Computed values

formula, symmetry, system, experimental value, theory, remark, ω_max(Γ) [cm⁻¹]
α-elemental tin, -, -, "Sn (diamond cubic (alpha-Sn), Fd-3m): highest zone-centre phonon 198 cm⁻¹ (film, 300 K, Raman spectroscopy)", GFN1-xTB (tight binding), without LO-TO splitting, 214
ordered Sn0.25Si0.75, "Fmm2, no. 42", "+1.5% equibiaxial strain in (010), other strain components zero", -, GFN1-xTB (tight binding), without LO-TO splitting, 444
hcp metallic silver, -, -, -, MACE-MPA-0 (machine-learned potential), without LO-TO splitting, 146
BiSb3SeTe5, "R3m, no. 160", -, -, PET-MAD-S 1.6+D3(BJ) (machine-learned potential), without LO-TO splitting, 187